First-principles data

| crystal | symmetry | system | method | remark | result | measured |
|---|---|---|---|---|---|---|
| V₄Mo₃Ir | P4/mmm | - | LAK | - | density of states within about 0.2 eV of the Fermi level 0.789 states/eV per atom | - |
| ordered Mg₀.₅Zn₀.₅Se | Pmc2₁ | - | HSE06 | - | formation energy -1.1 eV per atom | - |
| MnFe3PtNi | Pmm2 | at 2.5 GPa | PBEsol | doubtful | lattice constant a 2.550 Å; lattice constant b 3.571 Å; lattice constant c 7.594 Å; density 11.44 g/cm³; mean distance to the nearest neighbour 2.439 Å | - |
| rutile MgF₂ | P4₂/mnm | +1% biaxial strain in the (110) plane | r²SCAN | - | static dielectric constant 5 | unstrained MgF2 (P42/mnm): static permittivity = 5.289 (powder, 300 K, capacitance at 1 kHz) |
| Ba2SnO2Te2 | P21/m | - | r²SCAN | doubtful: two programs disagree under PBEsol | lattice constant c 10.16 Å; β of the conventional cell 105.5 ° | - |
| Ag₅FCl₄ | I4/mmm | +2.4% biaxial strain in the (001) plane, other dimensions held | PBEsol | - | energy relative to the unstrained cell 5.993 meV/atom; mean in-plane stress, positive in tension 2.010 GPa | - |
| dhcp Pd | P63/mmc | - | GFN1-xTB (tight binding) | - | elastic constant C11 140.6 GPa; elastic constant C12 172.2 GPa; elastic constant C13 137.0 GPa; elastic constant C33 177.1 GPa; elastic constant C44 10.25 GPa | - |
| Li2SnGeS4 | Cm | -1.5% biaxial strain in the (100) plane, other dimensions held | SCAN+rVV10 | - | calculated band gap 2.2 eV | - |
| SnGe7C2 | I-4m2 | - | LDA (VWN) | - | calculated band gap 0.0 eV | - |
| Cl | Cmce | - | HSE06+D3(BJ) | - | calculated band gap 3.8 eV | - |
| Rb₂ReCl₆ | Fm-3m | - | MACE-MPA-0 (machine-learned potential) | - | volume 30 Å³ per atom | - |
| Sn2GeTeSe3 | P1 | P1 order with 42% unlike pairs | PET-OMat-S (machine-learned potential) | - | volume 28 Å³ per atom | - |